Calculated properties

Crystal, Space group, Case, expt., Theory, Compression modulus [GPa]
KPb2Ta3O10, P1, -, -, r²SCAN, 89
GdMgAg2, Fm-3m, -, -, PBE, 61
Co7Pd, P4/mmm, -, -, r²SCAN, 200
Bi3NF6, Pbcm, -, -, r2SCAN+rVV10, 71
Zr3Zn, Pm-3m, -, -, r²SCAN, 97
CrMnB8, P21212, -, -, PBE, 271
CsCl-type ruthenium monosilicide, -, -, -, PBE, 255
BaBe4O5, C2/m, -, -, r²SCAN, 141
ThScMn4, Cmc21, -, -, r²SCAN, 61
alpha-protactinium metal, -, no spin, "Pa (Pa-I, body-centered tetragonal, I4/mmm): bulk modulus 118 GPa (298 K, isothermal, Birch-Murnaghan fit, high-pressure X-ray diffraction)", r²SCAN, 100
zinc-blende mercury(II) selenide, F-43m, -, bulk modulus 51.66 GPa (ultrasonic elastic constants), r²SCAN, 50
Rh8IrAg3Zn12, P4/mmm, -, -, r²SCAN, 172